{"compound": "Ge3Sn2SeTe4", "space_group": "I4mm", "method": "r²SCAN", "mass per unit volume [g/cm³]": 6.006, "average nearest-neighbour interatomic distance [Å]": 2.794, "a-axis length [Å]": 4.325, "lattice constant c [Å]": 30.89, "mean Ge-site bond distance (CN = 6) [Å]": 3.052}
{"compound": "La₄SnPb₃O₄", "space_group": "I4mm, tetragonal", "method": "r²SCAN", "mass per unit volume [g/cm³]": 7.817, "average nearest-neighbour interatomic distance [Å]": 2.655, "a-axis length [Å]": 5.861, "lattice constant c [Å]": 16.82, "average bond length from Sn to its 4 closest atoms [Å]": 3.197, "average bond length from Pb to its 4 closest atoms [Å]": 3.207}
{"compound": "NiAs-type IrSb", "method": "r²SCAN", "mass per unit volume [g/cm³]": 13.32, "average nearest-neighbour interatomic distance [Å]": 2.711, "a-axis length [Å]": 4.030, "lattice constant c [Å]": 5.566, "mean Sb-site bond distance (CN = 6) [Å]": 2.711, "measured": "a = 3.978, c = 5.521 Å"}
{"compound": "antimony", "space_group": "I4/mmm, tetragonal", "method": "PBEsol", "mass per unit volume [g/cm³]": 7.682, "average nearest-neighbour interatomic distance [Å]": 3.168, "a-axis length [Å]": 3.168, "lattice constant c [Å]": 5.246, "mean Sb-site bond distance (CN = 12) [Å]": 3.355, "measured": "Sb (rhombic): density = 6.62 g/cm³"}
{"compound": "ZrHf2CN2", "space_group": "Imm2", "method": "r²SCAN", "mass per unit volume [g/cm³]": 11.19, "average nearest-neighbour interatomic distance [Å]": 2.268, "a-axis length [Å]": 3.243, "lattice parameter b [Å]": 4.581, "lattice constant c [Å]": 9.751, "mean Hf-site bond distance (CN = 6) [Å]": 2.285}
{"compound": "monoclinic Ba₂BiSbO₆", "method": "PBEsol", "mass per unit volume [g/cm³]": 7.491, "average nearest-neighbour interatomic distance [Å]": 2.173, "a-axis length [Å]": 10.41, "lattice parameter b [Å]": 6.013, "lattice constant c [Å]": 6.083, "β (conventional cell) [deg]": 125.3}
{"compound": "Ag2HgHfSTe3", "space_group": "Cm", "method": "r²SCAN", "mass per unit volume [g/cm³]": 6.718, "average nearest-neighbour interatomic distance [Å]": 2.603, "a-axis length [Å]": 8.872, "lattice parameter b [Å]": 8.976, "lattice constant c [Å]": 7.590, "β (conventional cell) [deg]": 124.3}
{"compound": "VPtGa₂", "space_group": "P4/mmm, tetragonal", "method": "r²SCAN", "mass per unit volume [g/cm³]": 11.17, "average nearest-neighbour interatomic distance [Å]": 2.713, "a-axis length [Å]": 2.754, "lattice constant c [Å]": 7.555, "mean Pt-site bond distance (CN = 12) [Å]": 2.728}